Computed values

At the HSE06+D3(BJ)-ATM level, trigonal ordered Hf$_{0.25}$Zr$_{0.75}$Se$_2$ (P$\bar{3}$m1) (+0.8% biaxial strain in the (0001) plane) (remark: doubtful: the step to a band edge, which was taken from another method's bands, may not hold here) shows a calculated minimum direct band gap of 0.870 eV.
At the PBE level, rhombohedral ZnSiN$_2$ (R3m) shows a calculated minimum direct band gap of 0.583 eV.
According to r2SCAN, a nanosheet of Bi$_3$SbS$_6$ has a calculated minimum direct band gap of 1.448 eV.
At the HSEsol level, tetragonal Pb$_3$Sn$_2$ZnS$_6$ (P4mm) shows a calculated minimum direct band gap of 0.636 eV.
At the GLLB-SC level, hexagonal K$_2$Te (P6$_3$/mmc) shows a calculated minimum direct band gap of 4.169 eV.
According to HSE06@PBE, hexagonal SnZnS$_2$ (P$\bar{6}$m2) (at 0.5 GPa) has a calculated minimum direct band gap of 1.325 eV.
According to PBE0@PBE, hexagonal Na$_3$Sb (P6$_3$/mmc) has a calculated minimum direct band gap of 1.607 eV. When it is measured, the band gap is 1.1 eV (hexagonal, Na3As type, n-type).
At the PBEsol level, SnGeTi2O8 (P3, #143) (at 1.5 GPa) shows a calculated minimum direct band gap of 3.704 eV.
According to PBE, Ruddlesden-Popper Ba$_2$SnO$_4$ has a calculated minimum direct band gap of 3.208 eV.
According to HSE06@PBE, trigonal Ga$_3$AlIn$_2$N$_6$ (P31m) (+1.5% uniaxial strain along [1-100]) has a calculated minimum direct band gap of 2.325 eV.
According to GLLB-SC, SiO2 (C2221) (-3% biaxial strain in the (100) plane) has a calculated minimum direct band gap of 10.07 eV. Measurements on unstrained SiO2 (P42/mnm) find an optical gap of 8.75 eV (single crystal, 290 K, optical absorption threshold).
According to HSEsol, rhombohedral Zn$_3$TeO$_6$ (R3) has a calculated minimum direct band gap of 3.062 eV.
According to HSE06@PBE, orthorhombic ordered Sn$_{0.3}$Si$_{0.7}$ (Imm2) (remark: doubtful: the step to a band edge, which was taken from another method's bands, may not hold here) has a calculated minimum direct band gap of 0.953 eV.
According to PBE0, cubic SrTiO$_3$ has a calculated minimum direct band gap of 4.409 eV. In experiments on SrTiO3 (Pm-3m), the smallest direct gap is 3.77 eV (cubic perovskite, single crystal, 300 K, spectroscopic ellipsometry).
According to WC, rhombohedral Pb$_2$ZrHfO$_6$ (R3m) (+0.8% uniaxial strain along [0001]) has a calculated minimum direct band gap of 2.992 eV.
According to PBE, w-BN (+1.5% biaxial strain in the (0001) plane, other dimensions held) has a calculated minimum direct band gap of 8.007 eV. Experiment gives BN (hexagonal (layered), P63/mmc) a smallest direct gap of 6.42 eV (film, 300 K, photocurrent excitation spectroscopy).
According to HSE06@PBE, a nanosheet of ordered Bi$_2$Te$_{1.5}$Se$_{1.5}$ (+0.75% biaxial strain in its plane) has a calculated minimum direct band gap of 1.700 eV.
At the HSE06 level, CuCl (Fm-3m) shows a calculated minimum direct band gap of 4.274 eV. Experiment gives CuCl (zincblende, F-43m) a band gap of 3.42 eV (4 K, exciton absorption series).
At the PBEsol level, tetragonal Cd$_2$ZnS$_3$ (I$\bar{4}$m2) shows a calculated minimum direct band gap of 1.194 eV.
At the HSE06 level, monoclinic ordered Hf$_{0.5}$Ti$_{0.5}$O$_2$ (P2$_1$/m) shows a calculated minimum direct band gap of 5.098 eV.
According to r2SCAN, orthorhombic Pb$_2$SrTi$_3$O$_9$ (Amm2) (on the lattice of Ba2SrTi3O9) has a calculated minimum direct band gap of 2.738 eV.
At the r²SCAN+rVV10 level, hexagonal AlB$_5$As$_6$ (P$\bar{6}$m2) shows a calculated minimum direct band gap of 0.720 eV.
At the r2SCAN level, ε-FeSi (P213) shows a calculated minimum direct band gap of 0.333 eV. When it is measured, the smallest direct gap is 0.07 eV (cubic FeSi (B20), single crystal, 7 K, spectroscopic ellipsometry).
At the rev-vdW-DF2 level, trigonal Ge$_2$Si (P3m1) (+1.5% biaxial strain in the (0001) plane) (remark: doubtful: the gap is so narrow that the bands may be crossed or inverted) shows a calculated minimum direct band gap of 0.230 eV.